{"compound": "NbMoV₂Se₈", "space_group": "Pmmm", "method": "GGA-PBE", "remark": "doubtful", "max. atomic spin moment ms [μ_B]": 1.016}
{"compound": "cubic SrTiO₃", "space_group": "Pm3̄m", "system": "under uniaxial strain of +1% in the [001] direction", "method": "GGA-PBE", "remark": "without LO-TO splitting", "top zone-centre optical mode [cm^-1]": 511, "measured": "unstrained SrTiO3 (cubic perovskite, Pm-3m): highest zone-centre phonon 546.1 cm⁻¹ (single crystal, 300 K, FTIR reflectivity)"}
{"compound": "PbSeO3", "system": "sheet, +3% biaxial strain in its plane", "method": "PET-OMat-S (machine-learned potential)", "E_strain [meV/atom]": 5.477, "mean in-plane stress (σxx + σyy)/2 (negative in compression) [N/m]": 0.660}
{"compound": "Mg₂Cd₄ZnSe₇", "space_group": "R3m", "system": "under uniaxial strain of +2% in the [0001] direction", "method": "GGA-PBEsol", "direction-averaged hole mass mh (harmonic mean) [m₀]": 0.290, "E_strain [meV/atom]": 1.980, "axial stress under uniaxial loading (tensile positive) [GPa]": 1.285}
{"compound": "Rb₄GaTaF₁₂", "space_group": "P3̄m1", "method": "PET-MAD-S 1.6 (machine-learned potential)", "lowest optical phonon frequency at Γ (imaginary shown as negative) [cm^-1]": 47.22}
{"compound": "NbMoCSi", "space_group": "R3m", "method": "r²SCAN", "unit cell dimension a [Å]": 3.129, "cell parameter along the c axis [Å]": 19.28, "density [g/cc]": 6.974, "⟨dNN⟩ [Å]": 2.272, "shortest C nearest-neighbour distance [Å]": 2.114, "first-shell C bond distance (max.) [Å]": 2.174}
{"compound": "TaSiC₂", "space_group": "P3m1", "method": "PW91", "mean density of states in a window of roughly ±0.2 eV centred on EF [states/eV per atom]": 0.500, "Fermi velocity averaged over the Fermi surface [10⁵ m/s]": 3.222}
{"compound": "HgSnSTe", "space_group": "P4/mmm", "method": "PET-OMat-S (machine-learned potential)", "lowest optical phonon frequency at Γ (imaginary shown as negative) [cm^-1]": -109.0}
{"compound": "MgZn₄S₅", "space_group": "R3m", "system": "under biaxial strain of +3% in the (0001) plane, other dimensions fixed", "method": "PBE+D3(BJ)", "direction-averaged hole mass mh (harmonic mean) [m₀]": 0.471}
{"compound": "TiMoCo₄", "space_group": "Pmma", "method": "GGA-PBEsol", "enthalpy of formation [eV atom⁻¹]": -0.17}
{"compound": "Sc₃CoBC₃", "space_group": "Cm", "method": "GGA-PBE", "mean density of states in a window of roughly ±0.2 eV centred on EF [states/eV per atom]": 0.458}
{"compound": "TlCl", "space_group": "Fm3̄m", "method": "revPBE", "volume [Å3/atom]": 37.6, "measured": "TlCl (Pm-3m): volume 29.68 Å³/atom (diffraction)"}
{"compound": "MgCo₆Ge₆", "space_group": "P6/mmm", "system": "ε_biax = +0.5% in the (101̄0) plane", "method": "GGA-PBEsol", "calculated band-gap energy [eV]": 0.00}
{"compound": "CrTiNbN₃", "space_group": "P3m1", "system": "ε_biax = -3% in the (0001) plane", "method": "GGA-PBEsol", "strain along the (0001) plane normal [%]": 3.079}
{"compound": "LiBaGaF₆", "space_group": "P3̄1c", "method": "HSE06@PBE", "calculated direct band gap [eV]": 8.395}
{"compound": "KCuH₃", "space_group": "Pm3̄m", "method": "PET-OMat-S (machine-learned potential)", "modulus of rigidity (Hill average) [GPa]": 40.70, "modulus of elasticity (Hill average) [GPa]": 98.44, "C11 [GPa]": 89.32, "C12 [GPa]": 40.02, "C44 [GPa]": 56.95, "polycrystalline Poisson's ratio ν (Hill average)": 0.209}
{"compound": "Al3P2As", "space_group": "P3m1", "system": "+1.5% uniaxial strain along [0001]", "method": "GFN1-xTB (tight binding)", "E_strain [meV/atom]": 1.697, "axial stress under uniaxial loading (tensile positive) [GPa]": 1.684}
{"compound": "stannite-type CuZn₂InS₄", "method": "GGA-PBEsol", "volume [Å3/atom]": 20.0}
{"compound": "CoRuNi₂", "space_group": "C2/m", "method": "r²SCAN", "magnetization M [μB per atom]": 1.05}
{"compound": "Pd₂Se₃S", "space_group": "P2₁", "system": "under biaxial strain of +2% in the (001) plane, other dimensions fixed", "method": "rev-vdW-DF2", "⟨dNN⟩ [Å]": 2.375, "shortest Pd nearest-neighbour distance [Å]": 2.407, "first-shell Pd bond distance (max.) [Å]": 2.524}
{"compound": "PtPd₂IrSi₄", "space_group": "Pm", "method": "GGA-PBE", "mean density of states in a window of roughly ±0.2 eV centred on EF [states/eV per atom]": 0.226}
{"compound": "cuprite (Cu₂O)", "system": "under uniaxial strain of +1% in the [111] direction", "method": "GW (G0W0@PBE)", "calculated direct band gap [eV]": 1.010, "measured": "unstrained Cu2O (Pn-3m): band gap 2.2 eV (0 K)"}
{"compound": "Ni₄Co₄CN", "space_group": "P4/mmm", "method": "HSE", "magnetization M [μB per atom]": 0.97}
{"compound": "YFe₅", "space_group": "P6/mmm", "method": "GGA-PBEsol", "mean density of states in a window of roughly ±0.2 eV centred on EF [states/eV per atom]": 0.890, "electron spin polarization in an energy window around EF [%]": 4.93, "max. atomic spin moment ms [μ_B]": 1.948}